{"formula": "ZrTiIr4", "sg": "F-43m", "case": "at 10 GPa", "xc": "BLYP", "near-Fermi-level density of states (DOS, window half-width ≈ 0.2 eV) [states/eV per atom]": 1.064}
{"formula": "Sn4S3Se5", "sg": "P3m1, No. 156", "xc": "rev-vdW-DF2", "near-Fermi-level density of states (DOS, window half-width ≈ 0.4 eV) [states/eV per atom]": 0.433}
{"formula": "TiZrGe", "sg": "Cmcm, No. 63", "case": "(001) plane strained biaxially by +1.2%", "xc": "RPBE", "average volume per atom [A^3/atom]": 19.2}
{"formula": "MoSTe", "sg": "P3m1, No. 156", "xc": "PBE+D3(BJ)", "average volume per atom [A^3/atom]": 20.5}
{"formula": "Ga8Se7S", "sg": "Cm, No. 8", "case": "[100]–[010] shear strain: +2.25%", "xc": "PBE+D3(BJ)", "calculated band gap [eV]": 0.85}
{"formula": "alpha-cristobalite-type CO2", "sg": "P41212", "case": "at 9 GPa", "xc": "DFT (PBEsol)", "calculated band gap [eV]": 6.46}
{"formula": "TaW2MoN4", "sg": "P3m1", "case": "-1.2% biaxial strain in the (0001) plane", "xc": "DFT (PBEsol)", "unit-cell edge length a [Å]": 2.933, "unit cell dimension c [Å]": 12.62, "D_calc [g/cc]": 12.38, "mean nearest-neighbour (NN) spacing [Å]": 1.976, "smallest first-neighbour distance of tungsten [Å]": 1.957, "distance from tungsten to the furthest atom in its first coordination sphere [Å]": 2.078}
{"formula": "A15 trimolybdenum silicide", "sg": "Pm-3n, No. 223", "xc": "DFT (PBEsol)", "D_calc [g/cc]": 9.125, "mean nearest-neighbour (NN) spacing [Å]": 2.503, "unit-cell edge length a [Å]": 4.863, "average nearest-neighbor distance at the 14-coordinate Mo site [Å]": 2.826, "measured": "density = 8.97 g/cm³ (A15, from lattice constants, X-ray), a = 4.888 Å (A15)"}
{"formula": "Hf5ZrN6", "sg": "P-6m2, No. 187", "case": "at a pressure of 8 GPa", "xc": "AM05", "near-Fermi-level density of states (DOS, window half-width ≈ 0.4 eV) [states/eV per atom]": 0.234}
{"formula": "InAuNiSn", "sg": "P3m1", "xc": "DFT (PBE)", "in-plane ρλ product [10⁻¹⁶ Ω m²]": 7.888, "out-of-plane (c-axis) ρλ product [10⁻¹⁶ Ω m²]": 15.22}
{"formula": "RuGa", "sg": "P4/mmm, No. 123", "case": "at a pressure of 3 GPa", "xc": "r²SCAN+rVV10", "calculated band gap [eV]": 0.00}
{"formula": "cubic barium fluoride", "sg": "Fm-3m, No. 225", "case": "uniaxial strain ε = -0.8% along [111]", "xc": "PET-OMat-S (machine-learned potential)", "average volume per atom [A^3/atom]": 20.6, "measured": "unstrained BaF2 (Fm-3m): volume = 19.86 Å³/atom (diffraction)"}
{"formula": "B2 CoFe", "sg": "Pm-3m, No. 221", "xc": "PET-OMat-S (machine-learned potential)", "ΔE relative to the CuPt-type structure [meV per atom]": -116.2}
{"formula": "Ca2PF", "sg": "P-3m1", "xc": "PBE+D3(BJ)", "m_e* [mₑ]": 0.22}
{"formula": "Nb2Co3Ag", "sg": "R-3m, No. 166", "xc": "DFT (PBE)", "remark": "doubtful", "unit cell dimension c [Å]": 12.60}
{"formula": "Ta3V3N4", "sg": "P4mm, No. 99", "xc": "DFT (PBEsol)", "near-Fermi-level density of states (DOS, window half-width ≈ 0.2 eV) [states/eV per atom]": 0.463}
{"formula": "GeBiSbTe4", "sg": "C2/m, No. 12", "case": "(010) plane strained biaxially by +1%", "xc": "r2SCAN meta-GGA", "average volume per atom [A^3/atom]": 31.1}
{"formula": "CdBe4S3Se2", "sg": "R3m", "xc": "r2SCAN meta-GGA", "wavenumber of the lowest-lying optical phonon at the Brillouin zone centre (negative if imaginary) [cm^-1]": 46.32, "average electronic part of the relative permittivity": 5.398, "mean long-wavelength refractive index": 2.323, "signed birefringence (n_ε − n_ω)": 0.073}
{"formula": "zirconium mononitride", "sg": "P63/mmc, No. 194", "xc": "PET-MAD-S 1.6 (machine-learned potential)", "remark": "without LO-TO splitting", "highest phonon wavenumber at q = 0 (without LO–TO splitting) [cm^-1]": 629}
{"formula": "rock-salt magnesium selenide", "sg": "Fm-3m, No. 225", "xc": "DFT-LDA", "average volume per atom [A^3/atom]": 20.2}
{"formula": "TaMoN2", "sg": "Imm2", "xc": "LAK", "near-Fermi-level density of states (DOS, window half-width ≈ 0.2 eV) [states/eV per atom]": 0.344, "average band velocity magnitude at E_F [10⁵ m/s]": 4.852}
{"formula": "L12 Pt3Mn", "sg": "Pm-3m, No. 221", "case": "lattice fixed to that of Pt3Zn", "xc": "DFT (PBE)", "near-Fermi-level density of states (DOS, window half-width ≈ 0.2 eV) [states/eV per atom]": 0.812, "spin polarisation in the vicinity of the Fermi level [%]": 21.46, "Voigt–Reuss–Hill shear modulus [GPa]": 91.46, "polycrystalline Young's modulus (Hill) [GPa]": 240.4, "elastic constant C11 [GPa]": 302.8, "elastic constant C12 [GPa]": 171.8}
{"formula": "WMoO5", "sg": "Amm2, No. 38", "xc": "r2SCAN meta-GGA", "distance from oxygen to the furthest atom in its first coordination sphere [Å]": 2.438}
{"formula": "InGa3As3Sb", "sg": "Amm2, No. 38", "xc": "DFT (PBEsol)", "B_0 [GPa]": 59}